Simulation summary

Q: What does DFT (LDA) give for a sheet of Nb₂CS₂ (+3% uniaxial strain along a shortest lattice vector, other dimensions held)?
A: The computed band gap is 0.00 eV.

Q: What does DFT-PBE give for rock-salt GeSe in Fm3̄m, no. 225?
A: The cell volume per atom is 22.7 Å3/atom.
Experimentally, GeSe (Pnma) has a volume of 22.91 Å³/atom (diffraction).

Q: What does PBE+D3(BJ) give for tetragonal SnCdCa₂F₈ in P4mm, no. 99?
A: The cell volume per atom is 15.1 Å3/atom.

Task: estimate the DFT-PBE result for orthorhombic AlGaIn₂Sb₄ in Fmm2, no. 42 (+1.5% biaxial strain in the (001) plane).
Answer: a 9.239 Å, unit cell dimension b 18.47 Å, cell length c 12.63 Å, density ρ 5.011 g/cm3, avg. NN distance rNN 2.754 Å and d_min(Al–first shell) 2.715 Å

Q: What does DFT-PBE give for Cs2ClBr in P4/mmm (+3.6% biaxial strain in the (001) plane)?
A: The computed Eg^dir is 4.663 eV.

Task: estimate the DFT (LDA) result for orthorhombic NiPt₂Co in Cmmm, no. 65 (+2% biaxial strain in the (010) plane, other dimensions held).
Answer: net magnetic moment μ 0.82 μ_B/atom

Q: What does DFT-PBE give for CoCrO4 in Cmcm (+0.8% biaxial strain in the (010) plane)?
A: The distance from chromium to the furthest atom in its first coordination sphere is 1.723 Å and the lattice strain perpendicular to the (010) planes is -0.655 %.

Q: What does DFT-PBE give for rhombohedral TiSrO₃ in R3m, no. 160 (+2.25% biaxial strain in the (11-20) plane)?
A: The cell length c is 7.014 Å and the density ρ is 4.776 g/cm3.
When unstrained TiSrO3 (Pm-3m) is measured, the density is 5110 kg/m³ (298 K).